Calculated properties

Crystal & Space group & Functional & Remark & ΔHf [eV/atom] & experiment \\
\hline
BeF3Hg & No. 221 & PBEsol & - & -1.91 & - \\
Si6Ta2V & No. 21 & r²SCAN+rVV10 & doubtful: it includes the strain energy of another functional's geometry & -0.46 & - \\
Ti2CoCu & P4/mmm & r2SCAN & doubtful: it includes the strain energy of another functional's geometry & -0.23 & - \\
As2GaIn2Sb & No. 8 & PBE+D3(BJ) & doubtful: it includes the strain energy of another functional's geometry & -0.15 & - \\
ordered Ta0.5Nb0.5C & No. 227 & SevenNet-0 (machine-learned potential) & - & -0.59 & - \\
ordered Hg0.2Mg0.8Te & No. 82 & r2SCAN & - & -0.88 & - \\
Ag4MnNi3O8 & R-3m & PBE+U & - & -0.91 & - \\
InKP2Te7 & No. 5 & PBE & doubtful: it includes the strain energy of another functional's geometry & -0.07 & - \\
ordered Sc0.5In0.5N & No. 12 & PBEsol & - & -0.96 & - \\
As4B3Ga & No. 160 & MACE-MPA-0 (machine-learned potential) & - & 0.07 & - \\
CaCuOS & No. 63 & PBE & - & -1.36 & - \\
NbWGeSi3 & Amm2 & PBE & - & -0.29 & - \\
copper thiogallate (CuGaS2) & No. 123 & PBE+D3(BJ) & doubtful: it includes the strain energy of another functional's geometry & -0.42 & - \\
ordered Sc0.5Al0.5N & No. 164 & MACE-MPA-0 (machine-learned potential) & - & -1.52 & - \\
ordered IrGe0.5Si0.5 & No. 31 & PBEsol & - & -0.51 & - \\
SSe3TaW & No. 156 & vdW-DF-cx & doubtful: it includes the strain energy of another functional's geometry & -0.82 & - \\
ordered Al0.25In0.75Sb0.25P0.75 & No. 160 & LDA & doubtful: it includes the strain energy of another functional's geometry & -0.22 & - \\
stannite CoCu2S4Si & - & r2SCAN & not the ground state; doubtful: it includes the strain energy of another functional's geometry & -0.58 & - \\
hexagonal tungstia & No. 191 & PBEsol & - & -2.24 & WO3 (P21/c): formation enthalpy -2.1839 eV/atom (298 K, yellow form) \\
MoS4Ti & No. 6 & r²SCAN+rVV10 & doubtful: it includes the strain energy of another functional's geometry & -1.15 & - \\
ordered Cu2Sb0.5As0.5 & No. 99 & PET-OMAD-S (machine-learned potential) & - & 0.03 & - \\
copper antimony disulphide (CuSbS2) & No. 160 & PBEsol & - & -0.05 & CuSbS2 (Pnma): formation enthalpy -0.3288 eV/atom (powder, 298 K, EMF with a Cu+ solid electrolyte) \\
Mn3O6Sr & No. 12 & PBE+U & - & -2.21 & - \\
HfO4S4V3 & No. 65 & r2SCAN & doubtful: it includes the strain energy of another functional's geometry & -1.84 & - \\
CoPdSi4Ti2 & No. 6 & WC & doubtful: it includes the strain energy of another functional's geometry & -0.52 & - \\
Ge2S3Se & P3m1 & MACE-MPA-0 (machine-learned potential) & doubtful: it includes the strain energy of another functional's geometry & -0.15 & - \\
GaMg2NiO5 & No. 46 & PBE+U & - & -2.19 & - \\
AlB2N2P & No. 156 & PET-OMAD-S (machine-learned potential) & - & -0.67 & - \\
Pb4Se7Sn3 & No. 160 & r2SCAN & doubtful: it includes the strain energy of another functional's geometry & -0.56 & - \\
ordered AlSe0.5S0.5 & No. 187 & PBE+D3(BJ) & - & -0.78 & - \\
ordered AlTe0.5Se0.25S0.25 & No. 156 & PBE+D3(BJ) & - & -0.48 & - \\
MoRuS5 & No. 107 & PBE & - & 0.13 & - \\